Computed values

According to rigid-ion Morse (force field), MgO3Si [R32] has a G_Hill of 75.23 GPa, a Hill-averaged Young's modulus of 202.1 GPa, a C11 of 340.0 GPa, a C12 of 177.6 GPa, a C13 of 110.5 GPa and a C33 of 457.0 GPa. In experiments on MgO3Si (Pnma), the shear modulus is 172.9 GPa (polycrystal, Brillouin scattering). In experiments on MgO3Si (phase not stated), the Young's modulus is 90 GPa (ceramic).